Simulation summary

Crystal & Space group & Functional & Bulk modulus B$_0$ [GPa] & experiment \\
\hline
InScCs$_2$F$_6$ & #225 & DFT-r2SCAN & 38 & - \\
Pt$_2$CoFe & #123 & DFT-r2SCAN & 223 & - \\
FeB-type titanium monosilicide & #62 & DFT-PBEsol & 156 & - \\
magnesium metavanadate & #64 & r²SCAN+rVV10 & 49 & - \\
Mg$_3$Na$_2$F$_8$ & #12 & DFT-r2SCAN & 55 & - \\
ordered CdSe$_{0.2}$S$_{0.8}$ & #160 & r²SCAN+rVV10 & 61 & - \\
PdFe$_2$Sb$_6$ & #4 & r²SCAN+rVV10 & 93 & - \\
V2SiO4 & Fd-3m & r²SCAN+U & 204 & - \\
IrCo$_2$B & #62 & DFT-r2SCAN & 257 & - \\
Na5Cd4ReO10 & C2/m & r²SCAN+rVV10 & 86 & - \\
Sb4Si2Te3 & P-3m1 & r²SCAN+D4 & 28 & - \\
Co$_{11}$Mn$_7$C$_2$ & #84 & DFT-r2SCAN & 195 & - \\
skutterudite rhodium triarsenide & - & DFT-r2SCAN & 128 & bulk modulus = 130 GPa (skutterudite) \\
Pt$_2$Mn & #141 & DFT-r2SCAN & 206 & - \\
Nb$_3$MnLi$_3$O$_7$ & #156 & r²SCAN+U & 157 & - \\
FeCdMg$_2$Sb$_8$O$_{24}$ & #47 & r²SCAN+U & 189 & - \\
ZnBa$_2$TeO$_6$ & #225 & r²SCAN+rVV10 & 138 & ZnBa2TeO6 (12-layer polytype, R-3m): bulk modulus = 108 GPa (powder, synchrotron X-ray diffraction in a diamond anvil cell with neon) \\
CrWO2Cl4 & C2/m & r²SCAN+U+rVV10 & 45 & - \\
FeBi$_2$O$_5$ & #4 & r²SCAN+U & 51 & - \\
Zn$_3$Pd$_2$Co & #123 & DFT-PBEsol & 176 & - \\
Mn3Co4Ge & P4/mmm & DFT-r2SCAN & 207 & - \\
WAlO$_4$ & #12 & r²SCAN+U & 265 & - \\
antiperovskite Mg$_3$PN & - & DFT-r2SCAN & 100 & - \\
Y$_3$CaNa$_3$Te$_7$ & #160 & r²SCAN+rVV10 & 34 & - \\
PtPdFe$_2$ & #123 & DFT-r2SCAN & 197 & - \\
LiMn2FeTe4 & I-42m & r²SCAN+rVV10 & 37 & - \\
Bi2ZnTiO6 & Cm & r²SCAN+D4 & 79 & - \\
Mo$_{13}$Ti$_3$ & #38 & DFT-r2SCAN & 239 & - \\
cubic perovskite barium cobaltite & - & DFT-r2SCAN & 147 & - \\
Mn$_2$Si$_3$O$_8$ & #81 & DFT-r2SCAN & 51 & - \\
ScMo(BO3)2 & C2/c & DFT-r2SCAN & 187 & - \\
Cr$_2$TaC$_2$P & #194 & DFT-r2SCAN & 216 & - \\